Simulation summary

compound	space group	case	theory	remark	optical dielectric constant	experiment
tetragonal KN3	I4/mcm	on the r2SCAN+rVV10 structure	DFT-r2SCAN	-	2.53	electronic permittivity = 2.3
rock-salt LiCl	Fm-3m	-	RPBE	-	2.81	electronic permittivity = 2.79 (square of refractive index)
MgO	-	-	DFT-PBEsol	-	3.25	electronic permittivity = 2.95 (rocksalt, single crystal, 295 K, infrared reflectance)
B1 INa	-	-	r2SCANh	-	3.10	electronic permittivity = 2.91 (NaCl structure, square of refractive index)
kotoite (B$_2$Mg$_3$O$_6$)	-	-	r2SCAN0	-	2.63	-
tetragonal AgGaS$_2$	-	-	RPBE	-	6.94	electronic permittivity = 5.7 (chalcopyrite)
perovskite KCoF3	Pm-3m	-	BLYP	-	2.97	electronic permittivity = 2.18 (infrared reflectivity fit)
CaV2O6	C2/m	-	r2SCANh	-	3.54	-
orthorhombic CaO$_6$Ta$_2$	Pnma	r²SCAN-relaxed geometry	DFT-PBEsol	on the structure from r²SCAN	4.98	-
InI	Cmcm	-	DFT-r2SCAN	-	8.20	electronic permittivity = 7.7
α-B$_3$BiO$_6$	C2	-	RPBE	it relaxed far from the starting structure	3.24	electronic permittivity = 3.3 (monoclinic, single crystal, along c, 300 K, polarized IR reflectivity)
monoclinic BaGa$_2$O$_8$Si$_2$	C2/c	-	BLYP	-	2.79	-
cubic CaF$_2$	Fm$\bar{3}$m	-	PBE+D3	-	2.28	electronic permittivity = 2.04
InP	-	-	DFT-r2SCAN	-	9.73	electronic permittivity = 9.61
scheelite-type INaO$_4$	-	-	PBE+D3	-	3.25	-
FeHoO$_3$ perovskite	-	-	PBEsol+U	on the crystal relaxed again in that, with a U of 3.5 eV on Fe	6.40	-
monoclinic Bi$_2$Mo$_3$O$_{12}$	P2$_1$/c	-	r2SCAN0	-	4.38	-
orthorhombic CuGeO$_3$	-	-	PBE+D3	-	5.65	electronic permittivity = 3 (along y)
Ba2TiGe2O8	Cmm2	-	revPBE+D3	-	3.46	-
CdCr$_2$Se$_4$ spinel	-	-	HSE06+D3	D3 may have made this false	8.72	electronic permittivity = 9 (spinel, 300 K)
orthorhombic Fe$_2$MgO$_4$	Imma	-	PBE+U	-	6.01	-
green phase BaCuO$_5$Sm$_2$	-	-	DFT-PBE	-	6.60	-
hexagonal perovskite Ba$_5$O$_{15}$Ta$_4$	-	-	HSEsol	-	4.25	-
fluorite CdF$_2$	Fm$\bar{3}$m	-	r2SCAN+D3	-	2.65	electronic permittivity = 2.4 (fluorite)